Ir₄LiMgSn₄ (No. 11), periodic 2/2 multilayer by PBEsol => volume 18.3 A^3/atom
Fe₂RbSe₂ (No. 139) by PET-OMat-S (machine-learned potential) => volume 22.3 A^3/atom
Ti6TlInN2 (P4/mmm), 2 + 2 superlattice by PBEsol => volume 14.3 A^3/atom
Br₆CdCs₂Mn (No. 164), periodic 1/1 multilayer by PET-OMat-S (machine-learned potential) => volume 36.2 A^3/atom
ordered KBr₀.₅Cl₀.₅ (No. 123), periodic 3/3 multilayer by SCAN+rVV10 => volume 32.6 A^3/atom
Rb2ZrI6 (Fm-3m) by LDA => volume 37.5 A^3/atom
AgCuHfSn₄Zr (No. 25), periodic 1/1 multilayer by PBEsol => volume 20.1 A^3/atom
2H-AgGaO2 (P63/mmc) by MACE-MPA-0 (machine-learned potential) => volume 12.6 A^3/atom; vs expt.: AgGaO2 (Pna21): volume 13.59 Å³/atom (293 K, diffraction)
TaCoNiAl (P3m1), 3 + 3 superlattice by PET-OMat-S (machine-learned potential) => volume 13.2 A^3/atom
B₃Cr₂ (No. 63) by MACE-MPA-0 (machine-learned potential) => volume 7.8 A^3/atom; vs expt.: volume 8.10 Å³/atom (diffraction)
Ag₂AuIn (No. 156) by PBEsol => volume 18.1 A^3/atom
LaYPt4Ga4 (P4/nmm), 2 + 2 superlattice by PBEsol => volume 18.5 A^3/atom